DFT results

1. ordered Cd0.25Mg0.75S0.625Se0.375 (P3m1, trigonal): mBJ computed smallest direct gap 2.654 eV
2. ordered Sc0.25In0.75N (Pm-3m, cubic): GW (G0W0 from PBEsol) computed smallest direct gap 1.308 eV
3. ordered RbO3I0.5Br0.5 (R3m, rhombohedral): AM05 computed smallest direct gap 3.411 eV
4. 3C-carborundum (F-43m, cubic), under uniaxial strain of -2.4% in the [001] direction: RPBE computed smallest direct gap 4.486 eV; vs lab value: unstrained SiC (3C, F-43m): smallest direct gap 6.0 eV (298 K)
5. Ag4OS (P-43m, cubic): GW (G0W0 from LDA) computed smallest direct gap 1.785 eV
6. Ba2LaNbO6 (C2/m, monoclinic), (010) plane strained biaxially by -2.4%: AM05 computed smallest direct gap 3.201 eV
7. half-Heusler titanium nickel stannide, (001) plane strained biaxially by +2.25%: GW (G0W0 from PBE) computed smallest direct gap 1.470 eV
8. KLaSiS4 (P21/m), -1.5% uniaxial strain along [100]: HSE06@PBE computed smallest direct gap 3.891 eV
9. ordered Ga0.2Al0.8As (R3m, rhombohedral), in the unit cell of GaAl4P5: PBEsol computed smallest direct gap 1.809 eV
10. ordered MgSn0.5Ge0.5O3 (R3, rhombohedral), under uniaxial strain of +1.6% in the [1-100] direction: PBEsol computed smallest direct gap 3.208 eV
11. Mg5ZnO6 (C2/m, monoclinic), under +3% shear between [001] and [010]: HSE06@PBE computed smallest direct gap 5.729 eV
12. Si3GeN4SeO (P1, triclinic), +1.5% (100) biaxial strain, out-of-plane dimension fixed: PBE0@PBE computed smallest direct gap 5.690 eV
13. ordered Sn0.5Si0.5O2 (P21/c, monoclinic), at 2 GPa: LDA computed smallest direct gap 1.923 eV
14. BaSr2P2O8 (R-3m, rhombohedral), +4.5% (0001) biaxial strain, out-of-plane dimension fixed: RPBE computed smallest direct gap 5.132 eV
15. KLiTaNbO6 (R3): PBE computed smallest direct gap 4.127 eV
16. ordered Ba0.5Sr0.5HfO3 (Fm-3m, cubic): PBE computed smallest direct gap 3.833 eV
17. In2AlP3 (I-4m2, tetragonal): optB88-vdW computed smallest direct gap 1.048 eV
18. Sn2ZnF6 (Immm): PBEsol computed smallest direct gap 3.151 eV
19. Mg4TeO7 (F-43m): PBE0@PBE computed smallest direct gap 3.158 eV
20. AlB3N4 (P3m1, trigonal), (11-20) plane strained biaxially by +1%: GW (G0W0 from PBE) computed smallest direct gap 6.370 eV
21. α-quartz SiO2 (P3221), -0.8% biaxial strain in the (0001) plane: PBE computed smallest direct gap 5.998 eV; vs lab value: unstrained SiO2 (P42/mnm): optical gap 8.75 eV (single crystal, 290 K, optical absorption threshold)
22. Sc2GaN3 (P-3m1, trigonal), (0001) plane strained biaxially by -2.25%: TASK computed smallest direct gap 2.667 eV
23. HgBr2 (P42/nmc), -3% biaxial strain in the (001) plane, other dimensions held: r2SCAN+D3(BJ) computed smallest direct gap 1.636 eV; vs lab value: unstrained HgBr2 (Cmc21): band gap 3.6 eV (diffuse reflectance)
24. H2SO3 (P1), on the lattice of H2SeO3: HSE06@PBE computed smallest direct gap 7.138 eV